[optB86b-vdW] antimony selenoiodide (SbSeI) (Pnma): cell volume per atom = 31.7 A^3/atom [measured: volume 31.15 Å³/atom (diffraction)]
[r2SCAN] Pd9SrP3Te2 (P6_3/mmc): cell volume per atom = 18.9 A^3/atom
[PBE] Be2Ta3 (P4/mbm): cell volume per atom = 14.2 A^3/atom
[r2SCAN] PtSbSe (R3): cell volume per atom = 21.7 A^3/atom
[r2SCAN+rVV10] Ag2CsPS4 (C2/c): cell volume per atom = 25.1 A^3/atom
[r2SCAN] Li2Ge2Te3 (Cm): cell volume per atom = 26.2 A^3/atom
[r2SCAN+rVV10] Ga2Mg3As4 (C2): cell volume per atom = 23.3 A^3/atom
[r2SCAN+rVV10] PbAl2S4 (I422): cell volume per atom = 22.9 A^3/atom
[r2SCAN+rVV10] HC(NH2)2SnBr3 (Amm2): cell volume per atom = 17.4 A^3/atom
[r2SCAN+rVV10] NaAlSiO4 (P1): cell volume per atom = 13.7 A^3/atom [measured: NaAlSiO4 (P32): volume 13.44 Å³/atom (300 K, diffraction)]
[r2SCAN] InMg2Y2 (I4/mmm): cell volume per atom = 26.1 A^3/atom
[r2SCAN] NiLaGe2Si (I4mm): cell volume per atom = 18.1 A^3/atom
[r2SCAN] MoNiLi3O5 (P-1): cell volume per atom = 8.9 A^3/atom
[PBEsol] NiYSi (P-6m2): cell volume per atom = 17.4 A^3/atom
[r2SCAN] zinc gallium telluride (ZnGa2Te4) (I-42m): cell volume per atom = 30.6 A^3/atom
[r2SCAN] CaZnSe4C4N4 (I-4): cell volume per atom = 22.7 A^3/atom
[r2SCAN] BiInSe2 (R-3m): cell volume per atom = 28.7 A^3/atom
[r2SCAN] PaCuCl6 (P-31m), no spin: cell volume per atom = 28.9 A^3/atom
[r2SCAN+rVV10] WTeBr4 (I4): cell volume per atom = 32.8 A^3/atom
[r2SCAN+rVV10] AgRaTeF (P4/nmm): cell volume per atom = 25.8 A^3/atom
[r2SCAN+rVV10] Ga4Ca3Se4S5 (P-3m1): cell volume per atom = 24.0 A^3/atom
[r2SCAN] K2ZnN12 (I-42m): cell volume per atom = 17.2 A^3/atom
[r2SCAN] PtLaB (P2_13): cell volume per atom = 18.4 A^3/atom
[r2SCAN] V2ZrO6I2 (P-3m1): cell volume per atom = 29.4 A^3/atom